DFT results

Ga2NAs (R3m)
functional: DFT (PBEsol)
V/N: 16.6 A^3/atom

ThGaSi (I-4m2)
functional: DFT (r2SCAN)
V/N: 21.4 A^3/atom

CdZn3S3O (Amm2)
functional: SevenNet-l3i5 (machine-learned potential)
V/N: 20.3 A^3/atom

BP (P63/mmc)
functional: rev-vdW-DF2
V/N: 15.8 A^3/atom
experiment: BP (F-43m): volume = 11.77 Å³/atom (diffraction)